Calculated properties

As measured, HfSiO4 (I41/amd) has a volume of 10.73 Å³/atom (diffraction).
Task: estimate the SevenNet-0 (machine-learned potential) result for HfSiO4 (space group P-3m1).
Answer: volume 22.6 Å³/atom

Task: estimate the revPBE result for TaSTe (space group F-43m).
Answer: volume 25.7 Å³/atom

Task: estimate the PBE result for SiGe7 (space group P-43m) (-1.5% biaxial strain in the (001) plane).
Answer: density 4.870 g/cm³, mean distance to the nearest neighbour 2.442 Å, shortest distance from Ge to its first shell of neighbours 2.426 Å and longest distance from Ge to its first shell of neighbours 2.470 Å

Q: What does PBE give for PdNi (space group Pmmn) (no spin)?
A: The volume is 13.2 Å³/atom.

Q: What does PET-OMat-S (machine-learned potential) give for TiZrW2N4 (space group Pmm2)?
A: The formation energy is -0.84 eV/atom.

Q: What does SevenNet-0 (machine-learned potential) give for HfZr4C2N3 (space group I4/mmm)?
A: The lowest optical phonon at the zone centre (negative if imaginary) is 79.76 cm⁻¹.

Q: What does r2SCAN+rVV10 give for ordered W0.5Mo0.5S2 (space group P-6m2)?
A: The volume is 18.1 Å³/atom.

Experimentally, Ge (Ia-3) has a density of 5846 kg/m³ (δ, cubic, metastable, decompressed from high pressure) and a = 6.932 Å.
Q: What does PBE give for Ge (space group Ia-3)?
A: The density is 5.475 g/cm³, the mean distance to the nearest neighbour is 2.477 Å, the lattice constant a is 7.064 Å and the shortest distance from Ge to another atom is 2.477 Å.

Task: estimate the PBE result for Sn3Ge3N8 (space group Pm) (+2.25% biaxial strain in the (100) plane).
Answer: volume 15.2 Å³/atom

Q: What does GW (G0W0 from PBE) give for ordered Sn0.5Ge0.5O2 (space group Cmmm)?
A: The calculated band gap is 2.70 eV.

Q: What does LDA give for Zr2Sr2Se3Te3 (space group Amm2)?
A: The density of states within about 0.2 eV of the Fermi level is 0.211 states/eV per atom.

Q: What does PBEsol give for ZrRb4Se4 (space group P-43m)?
A: The formation energy is -1.20 eV/atom.

Experimentally, PbTe (Fm-3m) has a highest zone-centre phonon of 25.81 cm⁻¹ (rocksalt, single crystal, 100 K, inelastic neutron scattering).
Q: What does LDA give for rock-salt PbTe (space group Fm-3m) (remark: without LO-TO splitting)?
A: The highest zone-center phonon is 25 cm-1.

Q: What does PBE give for Ni2OsSi (space group Fm-3m) (constrained to the FeNi2Si lattice)?
A: The magnetic moment is 0.00 μB/atom.

Task: estimate the r2SCAN+D3(BJ) result for rock-salt HgO (remark: doubtful).
Answer: density of states within about 0.2 eV of the Fermi level 0.211 states/eV per atom and energy relative to the Pnma structure 122.0 meV/atom

Task: estimate the MS2 result for SnHfO4 (space group I41/a) (under 4 GPa).
Answer: hole mass (harmonic mean over directions) 1.897 m_e

Q: What does PBEsol give for SnCoCuAu (space group P3m1)?
A: The calculated band gap is 0.00 eV.

In the lab, unstrained CoFe (Pm-3m) shows an ordered moment of 2.9 μB (for Fe).
Task: estimate the r2SCAN result for CoFe (space group Pm-3m) (constrained to the TiCo lattice).
Answer: shear modulus (Hill average) 77.35 GPa, Young's modulus (Hill average) 179.5 GPa, elastic constant C11 169.2 GPa, elastic constant C12 47.35 GPa, elastic constant C44 90.74 GPa and largest spin moment on one atom 3.182 μB

Q: What does MACE-MPA-0 (machine-learned potential) give for VZr3Hf2N6 (space group C2) (-3% axial strain in the [010] direction)?
A: The volume is 11.4 Å³/atom.

Task: estimate the PBE result for ordered Ga0.75Al0.25P (space group Cm) ((001)-plane biaxial strain: +3%).
Answer: volume 21.7 Å³/atom

Q: What does LDA+SOC give for In3SbP2 (space group I-4m2) (-1.5% (110) biaxial strain, out-of-plane dimension fixed)?
A: The lowest optical phonon at the zone centre (negative if imaginary) is 36.47 cm⁻¹.

Q: What does PBE give for GaBNP (space group P3m1)?
A: The bulk modulus is 155 GPa.

Task: estimate the PBEsol result for Al2PCl (space group P3m1) (constrained to the Ga2PCl lattice).
Answer: calculated band gap 0.00 eV

Task: estimate the PBEsol result for antifluorite Rb2Te (space group Fm-3m) (remark: doubtful).
Answer: hole mass (harmonic mean over directions) 2.162 m_e

Task: estimate the PBE result for MgSe (space group P63mc) (on the lattice of MgS).
Answer: static dielectric constant 6.4

Q: What does PBE give for GeScInS4 (space group R3m) (remark: doubtful: the gap is so narrow that the bands may be inverted)?
A: The electron effective mass is 4.59 m_e.

Experiment gives MnPS3 (C2/m) an ordered moment of 4.43 μB (monoclinic layered, antiferromagnetic, for Mn, neutron powder diffraction).
Task: estimate the r2SCAN result for MnPS3 (space group C2/m).
Answer: largest spin moment on one atom 4.252 μB

Q: What does PBEsol give for CdZn5O6 (space group Cm) (+1.6% uniaxial strain along [001])?
A: The volume is 12.5 Å³/atom.

Task: estimate the PBE+D3 result for BiCuO2 (space group P3m1) (under 4 GPa) (remark: doubtful).
Answer: hole mass (harmonic mean over directions) 1.649 m_e

Task: estimate the PBEsol result for Pt2VSc (space group Amm2).
Answer: density 12.81 g/cm³, mean distance to the nearest neighbour 2.617 Å, lattice constant a 4.440 Å, lattice constant b 2.829 Å, lattice constant c 10.03 Å and mean distance from the V site to its 9 nearest neighbours 2.736 Å

Q: What does r2SCAN give for perovskite CrInO3?
A: The magnetic moment is 0.00 μB/atom.

Q: What does PBEsol give for a 2D sheet of In6TeSe3S2 (remark: doubtful)?
A: The electron affinity is 4.48 eV.